First-principles data

Compound  Symmetry  Case  Theory  Remark  Result  measured
NiAs-type SnAu  -  -  CHGNet 0.3.0 (machine-learned potential)  -  volume 24 Å³/atom  volume = 22.35 Å³/atom (diffraction)
tetragonal ZrTi5CrN7  I4mm, #107  +2.4% shear deformation between [001] and [100]  PBEsol  -  mean distance to the nearest neighbour 2.054 Å; shortest distance from Ti to its first shell of neighbours 1.962 Å; longest distance from Ti to its first shell of neighbours 2.313 Å  -
trigonal CoRu4  P-3m1, #164  in the Ru4Ir lattice  LDA (VWN)  -  net magnetic moment 0.3 μB/atom  -
Al4SeS3  Pm  -  PBEsol  -  hole mass (harmonic mean over directions) 0.853 m_e; shear modulus (Hill average) 15.11 GPa; Young's modulus (Hill average) 39.01 GPa; Poisson's ratio (Hill average) 0.291; longitudinal speed of sound in a polycrystal 4.526 km/s  -
monoclinic Br2Cl3F3  Cm, #8  -  PBE+D3(BJ)  -  lattice constant a 8.546 Å; lattice constant b 6.293 Å; lattice constant c 6.560 Å; density 3.049 g/cm³; mean distance to the nearest neighbour 2.053 Å; β of the conventional cell 93.63 °  -
2H-AlN  -  [11-20] axis strained uniaxially by -1.5%  SevenNet-l3i5 (machine-learned potential)  -  volume 11 Å³/atom  unstrained AlN (P63mc): volume = 10.43 Å³/atom (diffraction)
rhombohedral In2PSb  R3m, #160  -  PBE  doubtful  density of states within about 0.2 eV of the Fermi level 0.058 states/eV per atom  -
trigonal Ga3B3N5As  P3m1, #156  at 0.5 GPa  r²SCAN+rVV10  -  density of states within about 0.4 eV of the Fermi level 0.109 states/eV per atom  -
tetragonal GeBiGaSe4  I-4m2, #119  -  PBEsol  -  density of states at the Fermi level 0.296 states/eV per atom  -
tetragonal SnZr2HfS8  I-4, #82  at 4 GPa  PBE  -  mean electron effective mass 0.51 m_e  -
NbVN2  Cm  -  PBE  -  density of states within about 0.4 eV of the Fermi level 0.186 states/eV per atom; energy relative to the Pmm2 order -9.670 meV/atom  -
hexagonal ZrP  P63/mmc  -  PBE  doubtful: it includes the strain energy of another functional's geometry  formation energy -1.4 eV/atom  -
trigonal GaAlScN3  P3m1, #156  -  PBE  -  calculated smallest direct gap 2.076 eV  -
monoclinic Hf2N2O  C2/c, #15  -  r2SCAN  -  lattice constant a 9.515 Å; lattice constant b 5.384 Å; lattice constant c 5.714 Å; density 10.77 g/cm³; mean distance to the nearest neighbour 2.077 Å; β of the conventional cell 122.3 °  -
cubic Al2BiLaO6  Fm-3m, #225  -  PBEsol  -  lattice constant a 7.526 Å; density 7.758 g/cm³; mean distance to the nearest neighbour 2.037 Å  -
orthorhombic Fe3MoLi2O8  Cmc2_1, #36  -  PBE+U  -  volume 11 Å³/atom  -
WS2  -  two-dimensional structure, in-plane strain: -0.5%, biaxial  GFN1-xTB (tight binding)  -  hole mass (harmonic mean over directions) 0.673 m_e; energy relative to the unstrained cell 0.657 meV/atom; mean in-plane stress, positive in tension -0.714 N/m  -
orthorhombic Ga2Zn3Ag3  Pmm2, #25  -  PBE  -  formation energy 0.0 eV/atom  -
orthorhombic NbMg2O4  Imma, #74  -  PBE  doubtful  density of states within about 0.4 eV of the Fermi level 0.168 states/eV per atom  -
monoclinic Mo2Ti2ZrN5  C2/m, #12  (001) in-plane biaxial strain of -1%  PBE  -  volume 10 Å³/atom  -
monoclinic Ge4SSe3  Pm, #6  -2.4% (001) biaxial strain, out-of-plane dimension fixed  HSE06@PBE  -  calculated smallest direct gap 1.159 eV  -
tetragonal SrO  P4/nmm, #129  -  rev-vdW-DF2  -  calculated band gap 3.2 eV  SrO (Fm-3m): band gap = 5.8 eV
Ba3ZrTi2O9  Amm2  -1% uniaxial strain along [100]  PBE  doubtful  hole mass (harmonic mean over directions) 1.391 m_e  -
tetragonal NiFe2  I4/mmm, #139  (001) in-plane biaxial strain of -1.6%  MACE-MPA-0 (machine-learned potential)  -  energy relative to the unstrained cell 4.197 meV/atom; mean in-plane stress, positive in tension -3.768 GPa  -